Calculated properties

formula	symmetry	case	measured	theory	remark	result
α-Ta	-	(110) slab, film thickness 14.1 Å	-	DFT-PBEsol	-	DOS within ~0.2 eV of EF 1.325 states/eV per atom
SnZrPtSe₆	-	In-for-Sn substitution (In_Sn) in a sheet, 1 in every 4 substituted	-	DFT-PBEsol	-	lattice parameter along the a axis 6.370 Å; thickness excluding van der Waals radii 3.336 Å; average bond length at the dopant site (6 nearest neighbors) 2.750 Å; areal strain based on area per atom -1.765 %
HfMoSi	Pnma	(001) surface, 16.4 Å film	-	DFT-PBE	-	DOS within ~0.2 eV of EF 0.535 states/eV per atom
cubic CdSe	F-43m	(110) slab, film thickness 13.2 Å	-	DFT-PBEsol	doubtful: it includes the strain energy of another functional's geometry	surface energy 0.34 J m⁻²
InS	Pnnm	Pb-for-In substitution (Pb_In), with 12.5% lead	-	DFT-r2SCAN	-	lattice parameter along the a axis 4.300 Å; b-axis length 11.19 Å; cell parameter along the c axis 4.005 Å; average bond length at the dopant site (4 nearest neighbors) 2.854 Å; relative change in mean atomic volume -3.037 %
Mg2Zn2SeTe3	Pm	Sb substituting for Te (site 3 of 3), under +2% of biaxial strain in the (001) plane ({0001} on the underlying hexagonal axes), 1 in 12	-	DFT-HSE06	-	computed gap between the highest occupied and lowest unoccupied levels 0.000 eV
ZnMg₂O₃	Immm	(010) slab, film thickness 8.5 Å	-	DFT-PBE	-	average nearest-neighbor distance 2.118 Å; z_max − z_min of the slab's atomic positions 6.517 Å; minimum distance between any two atoms 2.089 Å
Co3NiSi8	Pm-3m	As substituting for Si, 12.5% As	-	DFT (LDA)	-	DOS within ~0.4 eV of EF 0.255 states/eV per atom
AlGaN₂	P3m1	(11-20) slab, film thickness 4.7 Å	-	HSE06@PBE	-	ionization energy 6.27 eV
AlGaAsSb	P3m1	(11-20) slab, film thickness 4.1 Å	-	DFT-PBE	-	CBM depth below vacuum 3.73 eV
YGdGe₂	Amm2	-	-	PBEsol+U	-	computed band gap 0.00 eV
SnAuCu	I4/mmm	-	-	DFT (LDA)	-	mean atomic volume 17.3 Å3/atom
MoSi2-type CuHf₂	I4/mmm	(001) slab, film thickness 5.5 Å	-	DFT-PBEsol	-	surface energy 2.67 J m⁻²
Ta3WO8	C2/m	-	-	MACE-MPA-0 (machine-learned potential)	doubtful: it relaxed to a cell whose proportions differ from the given one's by over 8%	mean atomic volume 12.2 Å3/atom
NaLaHfZrO6	Cm	-	-	DFT-r2SCAN	-	mean atomic volume 13.3 Å3/atom
SnTiS₂Se₂	P2/m	2D sheet, number of layers: 2	-	PBE+D3(BJ)	-	DOS within ~0.2 eV of EF 0.231 states/eV per atom
half-Heusler BiPtLu	-	-	-	DFT (LDA)	doubtful	DOS within ~0.2 eV of EF 0.057 states/eV per atom
MgGeO₃	C2/m	neutral Ge antisite on the Mg site (Ge_Mg), 30-atom supercell, elemental reference states	-	DFT (LDA)	doubtful: it includes the strain energy of another functional's geometry	E_form 4.54 eV
AlCu₂Ni	P2/m	Au-for-Cu substitution (Au_Cu) (next to 2 Al, 6 Cu and 4 Ni), +3.6% biaxial strain in the (010) plane (indexed on the ordered cell), 25% Au doping	-	DFT-r2SCAN	-	DOS within ~0.4 eV of EF 0.439 states/eV per atom
rocksalt ZnO	-	(001) slab, film thickness 10.7 Å	-	WC	doubtful: it includes the strain energy of another functional's geometry	surface energy 0.78 J m⁻²
Al₂Sc₃N₅	C2/m	Sr-for-Sc substitution (Sr_Sc) (site 2 of 2), 1 in every 9 substituted	-	MACE-MPA-0 (machine-learned potential)	-	substitution energy E_sub 4.57 eV
PtTaS₄	-	2D sheet	-	DFT-PBE	-	lattice parameter along the a axis 3.501 Å; average nearest-neighbor distance 2.437 Å; thickness excluding van der Waals radii 2.830 Å; Ta–neighbour distance averaged over the 6 closest atoms 2.479 Å; Pt–neighbour distance averaged over the 6 closest atoms 2.436 Å
thenardite (Na₂SO₄)	Fddd	-	a = 5.868, b = 9.829, c = 12.302 Å (diffraction, on the paper's own axes), density 2.65 g/cm³ (thenardite, single crystal)	DFT-PBEsol	-	lattice parameter along the a axis 5.879 Å; b-axis length 9.797 Å; cell parameter along the c axis 12.34 Å; crystallographic density Dx 2.655 g/cm3; average nearest-neighbor distance 1.735 Å; minimum distance between any two atoms 1.494 Å
cubic K₃Sb	Fm-3m	-	band gap 1.4 eV (cubic, p-type)	DFT-HSE06	-	computed minimum direct band gap 1.853 eV
Ga₂Sc₂Li	P4/mbm	-	-	DFT-PBE	-	computed band gap 0.00 eV
Si₄CGe₃	Amm2	Sb-for-Ge substitution (Sb_Ge) (site 2 of 2), 1 in every 12 substituted	-	TPSS	-	DOS within ~0.4 eV of EF 0.140 states/eV per atom
4H-Ge	P63/mmc	Si substituting for Ge (site 2 of 2), 1 in 32	-	HSEsol	-	computed max. energy gap near EF 0.610 eV; computed gap between the highest occupied and lowest unoccupied levels 0.610 eV
Ga₂NAs	P3m1	neutral N-site vacancy (V_N), supercell size: 36 atoms	-	DFT-r2SCAN	-	DOS within ~0.4 eV of EF 0.144 states/eV per atom
Co₂MoB₄	Immm	(100) slab, film thickness 7.6 Å	-	DFT (LDA)	-	DOS within ~0.2 eV of EF 0.503 states/eV per atom
Ga₃AsSb₂	Cm	Zn-for-Ga substitution (Zn_Ga) (next to 2 As and 2 Sb), 1 in every 15 substituted	-	PBEsol+D3	doubtful: it includes the strain energy of another functional's geometry	substitution energy E_sub 0.36 eV
CoMnB₂	Pmn2₁	(100) slab, film thickness 7.6 Å	-	DFT-PBE	-	electron work function 4.95 eV
SiO₂	-	(010)-oriented film, roughly 9 angstroms thick	-	DFT-HSE06	-	CBM depth below vacuum 4.48 eV